DFT results

formula  symmetry  experiment  method  remark  theoretical band gap [eV]
tetragonal Na2HgGeTe4  #82  -  HSE06  -  1.68
hexagonal Y3CuSnSe7  #173  -  HSE06  -  1.96
hexagonal BaGeSi3O9  #188  -  r2SCAN  -  4.81
hexagonal yttrium heptatantalate  #188  -  HSE06  -  4.84
trigonal DySnSbO6  #149  -  HSE06  4f levels left out  5.00
orthorhombic Ba2YAlTe5  #36  -  HSE06  -  1.81
As2SeS2  P21/c  As2SeS2 (amorphous): optical gap = 1.79 eV (298 K, photon energy where absorption coefficient is about 8 cm-1, optical transmission)  HSE06  -  1.79
monoclinic ZnSnAsP  #9  -  HSE06  -  1.21
monoclinic GaAl2P3  #9  -  HSE06  -  2.27
Pb3Bi2Se6  R-3m  -  HSE06  -  0.77
triclinic NbSe4  #2  -  r²SCAN+rVV10  -  0.00
tetragonal ordered InSb0.5P0.5  #115  -  evGW0  -  0.47
scheelite-type lutetium vanadate  #88  LuVO4 (I41/amd): optical gap = 3.76 eV (at an unstated temperature, by optical absorption, on a single crystal)  HSE06  -  4.18
Zr3SiO8  I-42m  -  PBE0  -  6.47
hexagonal ordered MgTe0.25Se0.5S0.25  #194  -  r²SCAN+rVV10  -  1.18
tetragonal ZrTi2PdO  #140  -  r2SCAN  -  0.00
monoclinic potassium tetratitanate  #12  band gap = 3.54 eV (optical absorption edge)  GW (G₀W₀@r²SCAN)  -  5.33
hexagonal rubidium tetrafluoroaluminate  #189  -  HSE06  -  9.57
monoclinic AgMgGaSe3  #8  -  DD-r²SCANH with spin-orbit coupling  -  1.67
rhombohedral Sm2H4Se  #166  -  HSE06+D3  4f levels left out  1.91
monoclinic ordered ZnSnSb0.5P1.5  #5  -  G0W0 with spin-orbit coupling  -  1.01
tetragonal Sr2ZrO4  #138  -  HSE06  -  4.91
tetragonal MnInAlS4  #82  -  HSE06  -  3.27
orthorhombic CuGeAsS  #29  -  HSE06  -  1.01
hexagonal La2Si3O9  #176  -  HSE06  -  6.11
orthorhombic BaHgSnS4  #40  band gap = 2.77 eV (powder)  HSE06  -  2.93
rhombohedral thallium(I) hexafluoroantimonate  #148  -  DD-RSH-CAM with spin-orbit coupling  -  7.45
orthorhombic ordered Mg0.8Zn0.2Se  #36  -  HSEsol  -  3.27
tetragonal LiPN2  #122  -  r2SCAN  -  4.34
BaCu2Ga  R-3m  -  r2SCAN  -  0.00
tetragonal ordered Cd0.5Zn0.5GeAs2  #82  -  HSE06  -  0.79
trigonal Sn2Sb2Te4S  #164  -  HSE06+D3  -  0.16